DFT results

crystal	symmetry	case	measured	method	remark	result
GeMoSi₇W₃	#38	ε_biax = -1.5% in the (010) plane	-	DFT-r2SCAN	-	lattice constant a 3.176 Å; lattice constant b 6.506 Å; lattice constant c 15.47 Å; density 9.526 g/cm³; mean distance to the nearest neighbour 2.556 Å; shortest distance from Ge to its first shell of neighbours 2.583 Å
Ga₂LaNi	#65	ε_biax = +2.25% in the (001) plane	-	DFT (LDA)	-	lattice constant a 4.252 Å; lattice constant b 17.64 Å; lattice constant c 4.077 Å; density 7.320 g/cm³; mean distance to the nearest neighbour 2.609 Å; shortest distance from Ni to its first shell of neighbours 2.400 Å
LuAgNi6O8	R-3	-	-	PBE+U	-	lattice constant a 8.092 Å; lattice constant c 9.611 Å
tetragonal perovskite O₃SrZr	-	-1% axial strain in the [110] direction	unstrained O3SrZr (tetragonal perovskite, I4/mcm): density 5.3 g/cm³ (1173 K, theoretical density); unstrained O3SrZr (tetragonal, I4/mcm): a = 5.85, c = 8.295 Å (high-temperature form, above 900 C)	DFT-PBE	-	lattice constant a 5.785 Å; lattice constant c 8.416 Å; density 5.350 g/cm³; mean distance to the nearest neighbour 2.204 Å; shortest distance from O to its first shell of neighbours 2.092 Å; longest distance from O to its first shell of neighbours 2.111 Å
AlBi₂FeO₆	#123	6 GPa	-	DFT-PBEsol	-	lattice constant a 3.725 Å; lattice constant c 7.510 Å; density 9.510 g/cm³; mean distance to the nearest neighbour 2.018 Å; shortest distance from O to its first shell of neighbours 1.862 Å; longest distance from O to its first shell of neighbours 1.889 Å
Al₄As₂NP	#160	6 GPa	-	DFT-r2SCAN	-	lattice constant a 3.681 Å; lattice constant c 36.48 Å; density 3.523 g/cm³; mean distance to the nearest neighbour 2.183 Å; shortest distance from As to its first shell of neighbours 2.329 Å; longest distance from As to its first shell of neighbours 2.387 Å
BrNTi₂	#25	ε_biax = -0.75% in the (001) plane	-	DFT-PBE	-	lattice constant a 3.012 Å; lattice constant b 3.119 Å; lattice constant c 6.024 Å; density 5.565 g/cm³; mean distance to the nearest neighbour 2.291 Å; shortest distance from Br to its first shell of neighbours 2.672 Å
Cu₉EuMg₂	#194	-	-	PBE+U	-	lattice constant a 5.117 Å; lattice constant c 16.16 Å
K4Ni6AuSi2	R-3m	-	-	DFT-PBE	-	lattice constant a 5.580 Å; lattice constant c 28.61 Å
Fe₂SSe	-	free-standing 2D crystal	-	DFT-PBEsol	-	lattice constant a 3.615 Å; lattice constant b 7.176 Å; mean distance to the nearest neighbour 2.175 Å; height between the outermost atoms 2.795 Å; longest distance from Fe to its first shell of neighbours 2.571 Å
antifluorite Li2Te	Fm-3m	at 2 GPa	Li2Te (Fm-3m) at ambient pressure: a = 6.517 Å; Li2Te (fluorite, Fm-3m) at ambient pressure: density 3.39 g/cm³ (X-ray)	DFT-PBEsol	-	lattice constant a 6.311 Å; density 3.739 g/cm³; mean distance to the nearest neighbour 2.733 Å; shortest distance from Li to its first shell of neighbours 2.733 Å; longest distance from Li to its first shell of neighbours 2.733 Å; change in volume -6.223 %
BaO₆Pb₂Sr	#44	-	-	DFT-PBEsol	-	lattice constant a 5.993 Å; lattice constant b 8.457 Å; lattice constant c 6.052 Å; density 7.963 g/cm³; mean distance to the nearest neighbour 2.253 Å; shortest distance from O to its first shell of neighbours 2.170 Å
F₁₂Mn₃Rb₄Sr	#166	-	-	PBE+U	-	lattice constant a 6.339 Å; lattice constant c 32.61 Å
AsGa₃Sb₂	#44	-	-	DFT-PBEsol	-	lattice constant a 4.220 Å; lattice constant b 12.65 Å; lattice constant c 5.958 Å; density 5.508 g/cm³; mean distance to the nearest neighbour 2.521 Å
In4NPAs2	I-4	-	-	DFT-r2SCAN	-	lattice constant a 5.796 Å; lattice constant c 11.41 Å; density 5.668 g/cm³; mean distance to the nearest neighbour 2.359 Å
Co₂Fe₂Mn	#44	-3% axial strain in the [100] direction	-	DFT-PBEsol	doubtful	lattice constant a 2.361 Å; lattice constant b 3.494 Å; lattice constant c 12.09 Å; density 9.472 g/cm³; mean distance to the nearest neighbour 2.361 Å; shortest distance from Co to its first shell of neighbours 2.361 Å
MnSb₂SrZn	#62	-	-	DFT-PBE	-	lattice constant a 10.65 Å; lattice constant b 4.403 Å; lattice constant c 11.46 Å
C₂InNb	#186	ε_biax = +2.4% in the (112̄0) plane	-	DFT-PBEsol	-	lattice constant a 3.580 Å; lattice constant c 11.55 Å; density 6.142 g/cm³; mean distance to the nearest neighbour 2.062 Å; shortest distance from C to its first shell of neighbours 1.957 Å; longest distance from C to its first shell of neighbours 2.376 Å
CoIn₄Sr	#51	-	-	DFT-PBE	-	lattice constant a 8.667 Å; lattice constant b 4.291 Å; lattice constant c 7.751 Å
ErFe6Ga6	Immm	-	-	DFT-PBE	-	lattice constant a 5.020 Å; lattice constant b 8.488 Å; lattice constant c 8.643 Å
BrNbSb	#156	ε_biax = +0.5% in the (0001) plane	-	PBE+D3(BJ)	-	lattice constant a 3.260 Å; lattice constant c 7.563 Å; density 7.029 g/cm³; mean distance to the nearest neighbour 2.742 Å; shortest distance from Sb to its first shell of neighbours 2.965 Å; longest distance from Sb to its first shell of neighbours 3.260 Å
TaVS5	I4mm	at 2 GPa	-	DFT-PBEsol	-	lattice constant a 6.242 Å; lattice constant c 10.76 Å; density 3.107 g/cm³; mean distance to the nearest neighbour 2.190 Å; shortest distance from S to its first shell of neighbours 2.131 Å; longest distance from S to its first shell of neighbours 2.321 Å
N₄NbTiV₂	#156	ε_biax = -4.5% in the (0001) plane	-	DFT-PBEsol	-	lattice constant a 3.312 Å; lattice constant c 9.033 Å; density 5.779 g/cm³; mean distance to the nearest neighbour 1.947 Å; shortest distance from V to its first shell of neighbours 1.912 Å; longest distance from V to its first shell of neighbours 2.708 Å
NiPdGe2	Pmn21	-1.5% biaxial strain in the (001) plane	-	DFT-r2SCAN	-	lattice constant a 3.467 Å; lattice constant b 5.474 Å; lattice constant c 6.157 Å; density 8.821 g/cm³; mean distance to the nearest neighbour 2.407 Å; shortest distance from Ni to its first shell of neighbours 2.420 Å